SevenNet-0+D3(BJ) (machine-learned potential) predicts that cubic perovskite PbGeO3 (under uniaxial strain of +1% in the [001] direction) has a volume of 11.6 Å³ per atom. In the lab, unstrained PbGeO3 (R-3) shows a volume of 17.08 Å³/atom (293 K, diffraction).
PET-OMat-S (machine-learned potential) gives Ba2TiSnO6 (Pmm2) a volume of 14.1 Å³ per atom.
HSE06 predicts that S (P3_121, #152) (at a pressure of 1.5 GPa) has a calculated band gap of 2.29 eV. Measurements on S (Fddd) at ambient pressure find a band gap of 2.65 eV (298 K).
LDA+SOC predicts that W6PtAl (Pm-3, #200) ((001) biaxial strain, ε = +1.5%) has a density of states within about 0.2 eV of the Fermi level of 0.545 states/eV per atom.